{"compound": "tetragonal rutile SnO2", "system": "biaxially strained by -1% in the (001) plane", "experiment": "unstrained SnO2 (rutile, P42/mnm): band gap = 3.5 eV", "method": "PBE0@PBE", "calculated energy gap [eV]": 3.7}
{"compound": "Fe3TeO6", "space_group": "R3", "method": "rSCAN", "calculated energy gap [eV]": 0.0}
{"compound": "ScPb2NbO6", "space_group": "Amm2", "system": "biaxially strained by +1% in the (100) plane", "experiment": "unstrained ScPb2NbO6 (alloy, Pm-3m): band gap = 3.2 eV (optical absorption edge)", "method": "HSEsol", "calculated energy gap [eV]": 3.8}
{"compound": "WMoS3Se", "space_group": "P3m1", "method": "HSE06@PBE", "calculated energy gap [eV]": 1.1}
{"compound": "AlBN2", "space_group": "P-4m2", "method": "GW (G0W0@PBEsol)", "calculated energy gap [eV]": 4.6}
{"compound": "RuNiGa2", "space_group": "P4/mmm", "system": "shear strain of +4.5% between the [100] and [001] directions", "method": "DFT (LDA)", "calculated energy gap [eV]": 0.0}
{"compound": "Pb2ZrTiO6", "space_group": "R3m", "method": "DFT (PBE)", "calculated energy gap [eV]": 2.6}
{"compound": "ZrSi5N8", "space_group": "I-4", "system": "uniaxial [100] strain of +1.6%", "method": "HSE06@PBE", "calculated energy gap [eV]": 4.3}
{"compound": "TiGeO4", "space_group": "P-421m", "system": "-0.75% biaxial strain in the (001) plane", "method": "DFT (r2SCAN)", "calculated energy gap [eV]": 2.0}
{"compound": "Sn2SiGeO8", "space_group": "Pmmm", "system": "biaxially strained by -1% in the (001) plane", "method": "r2SCAN+rVV10", "calculated energy gap [eV]": 1.9}
{"compound": "Sr2ZrNbO6", "space_group": "P4/mmm", "method": "SCAN", "calculated energy gap [eV]": 0.0}
{"compound": "Mg2PtPd", "space_group": "Fm-3m", "method": "WC", "calculated energy gap [eV]": 0.0}
{"compound": "Mn6PtNiN2", "space_group": "P4/mmm", "system": "biaxially strained by +2.4% in the (001) plane", "method": "RPBE", "calculated energy gap [eV]": 0.0}
{"compound": "RuPt", "space_group": "P4/mmm", "system": "biaxially strained by -1.6% in the (001) plane", "method": "DFT (LDA)", "calculated energy gap [eV]": 0.0}
{"compound": "YScTa2O8", "space_group": "P2", "system": "+1.5% biaxial strain in the (001) plane", "method": "GLLB-SC", "calculated energy gap [eV]": 6.9}
{"compound": "In2Al2N3Sb", "space_group": "P3m1", "system": "at 0.5 GPa", "method": "rev-vdW-DF2", "calculated energy gap [eV]": 0.0}
{"compound": "PbGe3Se4", "space_group": "Pm", "system": "biaxially strained by +3% in the (001) plane", "method": "GW (G0W0@PBE)", "calculated energy gap [eV]": 1.3}
{"compound": "Mg2GeSiO6", "space_group": "R3", "method": "r2SCAN+D3(BJ)", "calculated energy gap [eV]": 5.5}
{"compound": "Cd2Zn2Se3Te", "space_group": "Pmm2", "system": "shear strain of +2.4% between the [001] and [010] directions", "method": "HSE06@PBE", "calculated energy gap [eV]": 1.1}
{"compound": "VSSe", "space_group": "P-6m2", "system": "biaxially strained by +1% in the (0001) plane", "method": "LDA (VWN)", "calculated energy gap [eV]": 0.0}
{"compound": "TiSn2S4Se2", "system": "isolated sheet", "method": "hybrid DFT (HSE06)", "calculated energy gap [eV]": 1.0}
{"compound": "Sn2CSi", "space_group": "P21/m", "method": "DFT (PBEsol)", "calculated energy gap [eV]": 0.0}
{"compound": "MgCd5S3Se3", "space_group": "P3m1", "method": "HSE06@PBE", "calculated energy gap [eV]": 1.6}
{"compound": "C", "space_group": "Fd-3m", "system": "uniaxial [001] strain of -3%", "experiment": "unstrained C (diamond, Fd-3m): band gap = 5.48 eV (298 K)", "method": "GW (G0W0@PBEsol)", "calculated energy gap [eV]": 4.6}
{"compound": "anatase-type ZrO2", "space_group": "I41/amd", "experiment": "ZrO2 (phase not stated): band gap = 5.8 eV (gate oxide)", "method": "DFT (LDA)", "calculated energy gap [eV]": 3.7}
{"compound": "HfTiSn2O8", "space_group": "P3m1", "system": "uniaxial [0001] strain of +0.5%", "method": "DFT (PBE)", "calculated energy gap [eV]": 3.7}
{"compound": "Co3Ni4Ge4", "space_group": "P3m1", "system": "biaxially strained by +0.5% in the (11-20) plane", "method": "DFT (LDA)", "calculated energy gap [eV]": 0.0}
{"compound": "CuInPCl", "space_group": "P-6m2", "method": "DFT (PBE)", "calculated energy gap [eV]": 0.0}
{"compound": "CoNiGeSi", "space_group": "Pmc21", "system": "uniaxial [100] strain of -1.5%", "method": "rev-vdW-DF2", "calculated energy gap [eV]": 0.0}
{"compound": "rock-salt ZnO", "experiment": "ZnO (phase not stated): band gap = 3.4 eV (bulk, experimental value)", "method": "DFT (LDA)", "calculated energy gap [eV]": 0.9}
{"compound": "Ti2CN", "space_group": "Pmm2", "system": "uniaxial [010] strain of +0.8%", "method": "DFT (r2SCAN)", "calculated energy gap [eV]": 0.0}
{"compound": "Se", "space_group": "Pm-3m", "system": "biaxially strained by +3.6% in the (001) plane", "experiment": "unstrained Se (grey selenium): band gap = 1.8 eV (300 K)", "method": "DFT (PBE)", "calculated energy gap [eV]": 0.0}